First-principles data

Ge5Si (P3m1), at p = 1.5 GPa by DFT-PBEsol (remark: without LO-TO splitting) -> top optical phonon 400 cm⁻¹
lithium niobium sulfide LiNbS3 (P4mm) by DFT-PBEsol (remark: without LO-TO splitting) -> top optical phonon 515 cm⁻¹
bismuth ruthenium oxide BiRuO3 (R3c) by MACE-MPA-0 (machine-learned potential) (remark: without LO-TO splitting) -> top optical phonon 466 cm⁻¹
potassium copper indium sulfide KCuInS3 (Imm2) by PET-MAD-S 1.6 (machine-learned potential) (remark: without LO-TO splitting) -> top optical phonon 361 cm⁻¹
3R-CuInO2, (11-20) plane strained biaxially by +2.25%, remaining dimensions unchanged by DFT-PBEsol (remark: without LO-TO splitting) -> top optical phonon 602 cm⁻¹ [lab value: unstrained CuInO2 (3-layer polytype, R-3m): highest zone-centre phonon = 678 cm⁻¹ (powder, Raman)]
delafossite CuScO2 (R-3m) by optB88-vdW (remark: without LO-TO splitting) -> top optical phonon 678 cm⁻¹
tungsten telluride WTe2, 2D sheet by DFT-PBEsol (remark: without LO-TO splitting) -> top optical phonon 247 cm⁻¹
tin platinum telluride SnPtTe4 (P-3m1) by DFT (LDA) (remark: without LO-TO splitting) -> top optical phonon 169 cm⁻¹